DFT results

| formula | symmetry | system | functional | remark | result | experiment |
|---|---|---|---|---|---|---|
| Pt3ZrTeSe7 | P3m1 | Br substituting for Se (Br_Se) (site 7 of 7), 1 of 21 replaced | r2SCAN+D3(BJ) | - | substitution energy 0.53 eV | - |
| InGa5Se5S | Cm | - | rev-vdW-DF2 | - | formation energy -0.57 eV/atom | - |
| intermetallic Zr6AuSn | Pm-3 | Ga substituting for Sn (Ga_Sn), 1 of 4 replaced | AM05 | doubtful: it includes the strain energy of another functional's geometry | substitution energy 0.23 eV | - |
| intermetallic Fe4ZnGa | C2/m | - | PET-OMat-S (machine-learned potential) | - | shear modulus (Hill average) 60.17 GPa; Young's modulus (Hill average) 157.7 GPa; Poisson's ratio (Hill average) 0.311; longitudinal speed of sound in a polycrystal 5.209 km/s; transverse speed of sound in a polycrystal 2.729 km/s; elastic Debye temperature 393.9 K | - |
| Sr2GeO4 (strontium orthogermanate) | P2_1/c | Au substituting for Ge (Au_Ge), 1 of 4 replaced | PBEsol | - | net spin moment of the cell 1 μB; largest spin moment on one atom 0.285 μB | - |
| CePdAl3 | I4mm | (100) surface, 4.3 Å film | HSE06 | - | calculated band gap 0.00 eV | bulk CePdAl3 (alloy, I4mm): band gap = 0 eV (metallic, no gap) |
| Ti3S5Te | P3m1 | neutral O interstitial defect (O_i), supercell of 36 atoms | r2SCAN+D3(BJ) | - | largest shift of a host atom 0.856 Å | - |
| RuNi2Cu2 | R-3m | - | SevenNet-0 (machine-learned potential) | - | formation energy 0.10 eV/atom | - |
| intermetallic Nb3Au | Pm-3n | Sc substituting for Nb (Sc_Nb), 1 of 24 replaced | PBEsol | - | substitution energy -0.43 eV | - |
| Sr2NH (strontium nitride hydride) | Fd-3m | - | PET-OMAD-S (machine-learned potential) | - | longitudinal speed of sound in a polycrystal 4.834 km/s; transverse speed of sound in a polycrystal 3.035 km/s; elastic Debye temperature 372.2 K | - |
| Ta2VMoC2 (tantalum vanadium molybdenum carbide) | P3m1 | neutral Mo self-interstitial (Mo_i), 24-atom cell, chemical potentials of the pure elements | PET-OMat-S (machine-learned potential) | - | formation energy 5.68 eV | - |
| La4PdNi | P4/mcc | (101) surface, 7.1 Å film | r2SCAN | - | work function 2.84 eV | - |
| NbW3Se8 (niobium tungsten selenide) | Pmm2 | As substituting for Se (As_Se) (site 2 of 4), 1 of 16 replaced | rev-vdW-DF2 | - | substitution energy 1.47 eV | - |
| intermetallic MoRu6 | - | (001) thin film, slab thickness ca. 12 Å, Miller indices {210} referred to the underlying cubic lattice | LDA | - | work function 4.63 eV | - |
| Si7C | I-42m | neutral C self-interstitial (C_i), supercell size: 32 atoms, chemical potential limit: Si-rich | r2SCAN | - | formation energy 2.23 eV | - |
| RbCdGeAs2(010) surface | P-1 | film thickness 15.6 Å | HISS | - | electron affinity 2.45 eV | - |
| Ti2W | P-3m1 | neutral Ti vacancy, 27-atom cell | OFR2 | - | density of states within about 0.4 eV of the Fermi level 1.370 states/eV per atom | - |
| intermetallic Sr2Ag6In(11-20) surface | P-3m1 | film thickness 12.3 Å | TM | - | work function 3.74 eV | - |
| Zn3V2O8 | Cmce | Fe substituting for V, 1 in 4 | HSE06 | doubtful | substitution energy 6.75 eV | - |
| B3 beryllium sulfide | - | Mn substituting for Be (Mn_Be), 1 of 27 replaced | r2SCAN | - | net spin moment of the cell 5 μB; largest spin moment on one atom 4.179 μB | - |
| LaGaBi2 | P6/mmm | Te substituting for Bi (next to 4 Bi and 4 La), 1 in 24 | r2SCAN | - | lattice constant a 13.68 Å; lattice constant c 4.388 Å; mean distance from the doped site to its 8 nearest neighbours 3.379 Å; change in volume per atom -0.196 % | - |
| TiNi2 | P63/mmc | - | PBEsol | - | volume 12.1 Å³/atom | - |
| Y3Sb2S | P-3m1 | - | r2SCAN+D3(BJ) | - | volume 26.4 Å³/atom | - |
| Ag3BiTe4 | C2/m | - | HISS | - | density of states within about 0.4 eV of the Fermi level 0.330 states/eV per atom | - |
| intermetallic CrPd9Au2 | P4/mmm | Ag substituting for Au (Ag_Au), 1 of 4 replaced | r2SCAN | not the ground state | substitution energy 0.12 eV | - |
| Ba2Cu3O5 (barium copper oxide) | Cmmm | (100)-oriented surface, film thickness 7.9 Å | r2SCAN | - | surface energy 0.72 J/m2 | - |
| Ti3ZnN (titanium zinc nitride) | Cmcm | Cu substituting for Zn (Cu_Zn), Cu doping level: 16.7% | PBEsol | - | density of states within about 0.4 eV of the Fermi level 0.720 states/eV per atom | - |
| intermetallic W4PtCuAl10 | Fmmm | - | r2SCAN+SOC | - | density of states within about 0.4 eV of the Fermi level 0.286 states/eV per atom | - |
| LuScCu2O2Se2 | P4mm | neutral H interstitial defect (H_i), supercell of 32 atoms | optB86b-vdW | - | calculated widest gap near the Fermi level 0.964 eV; calculated gap between filled and empty levels 0.000 eV | - |
| Ba2TaS2Se2 | I4/mmm | - | PBEsol | - | elastic constant C33 109.0 GPa; elastic constant C44 18.45 GPa; Poisson's ratio (Hill average) 0.290; longitudinal speed of sound in a polycrystal 4.218 km/s; transverse speed of sound in a polycrystal 2.293 km/s; elastic Debye temperature 256.3 K | - |
| intermetallic ZrTi5 | P-62m | - | r2SCAN | - | lattice constant a 5.194 Å; lattice constant c 4.711 Å; density 4.986 g/cm³; mean distance to the nearest neighbour 2.910 Å; shortest distance between two atoms 2.895 Å | - |
| La2Y2Lu2O9 (lanthanum yttrium lutetium oxide) | P-3m1 | Zr substituting for Y (Zr_Y), 1 of 6 replaced | PBEsol | - | net spin moment of the cell 1 μB; largest spin moment on one atom 0.064 μB | - |